crystal; symmetry; system; theory; remark; result; lab value
AtBr₂Cl; Cmc2₁; -; optB88-vdW; -; hole mass (harmonic mean over directions) 1.407 m_e; -
L12 PdCu₃; Pm3̄m; Hf_Pd defect, site fraction 1/8; HISS; -; density of states within about 0.4 eV of the Fermi level 0.235 states/eV per atom; -
CeFeSi; P4/nmm; neutral Ce-on-Fe antisite, 24-atom cell, from the pure elements; GGA-PBEsol; -; formation energy 3.37 eV; -
Au₄Sn₂Bi₃; C2/m; (0 0 1) surface plane, 8.1 Å slab; r²SCAN; -; work function 4.29 eV; -
Mn₂FePtNi₂; P4mm; (1 1 0) surface plane, 5.8 Å slab; HSE; -; calculated band gap 0.00 eV; -
NiCu₂Zn₃; P3̄m1; (101̄0) surface plane, 3.5 Å slab; BEEF-vdW; doubtful: it includes the strain energy of another functional's geometry; surface energy 1.16 J/m2; -
wurtzite-stannite Cu₂CdSiS₄; -; -; SevenNet-l3i5+D3(BJ) (machine-learned potential); -; volume 18.7 Å³/atom; volume = 19.24 Å³/atom (diffraction)
KLiZnO₂; C2/m; (1 1 0) surface plane, 9.4 Å slab; r²SCAN; -; electron affinity 1.66 eV; -
Ti₆Rh₇Al₁₆; Fm3̄m; Pt_Rh defect (site 1 of 2), site fraction 1/7; r²SCAN; -; substitution energy -0.50 eV; -
Mg3ZnO4; P-43m; neutral Zn-on-Mg antisite, 32-atom cell; r²SCAN; -; "mean outward shift of the defect site's first shell of neighbours 0.018 Å; largest shift of a host atom 0.022 Å"; -
ScHfZr2N4; P2/m; neutral Hf-on-Sc antisite, 32-atom cell; HSE; -; density of states within about 0.4 eV of the Fermi level 0.242 states/eV per atom; -
YPt₂Pd₃; R3̄m; (0001) surface plane, 14.0 Å slab; r2SCAN+SOC; doubtful: it includes the strain energy of another functional's geometry; surface energy 1.51 J/m2; -
TiVGe; P4/nmm; (1 0 1) surface plane, 9.5 Å slab; r²SCAN; -; "mean distance to the nearest neighbour 2.504 Å; distance between the film's outermost nuclei 8.218 Å; shortest distance between two atoms 2.442 Å"; -
Ba₃Au₂Zn₂P₄; P3̄m1; P_Au⁰ defect, cell size N_atoms = 33; r2SCAN+SOC; -; density of states within about 0.4 eV of the Fermi level 0.169 states/eV per atom; -
ZrCl; P3̄m1; atomically thin sheet, 2 ML; r2SCAN+D3(BJ); -; work function 4.50 eV; -
Cu₂HgSiS₄; Pmn2₁; Cr_Si defect, site fraction 1/4; SOGGA11; -; "net spin moment of the cell 2 μB; largest spin moment on one atom 2.008 μB"; -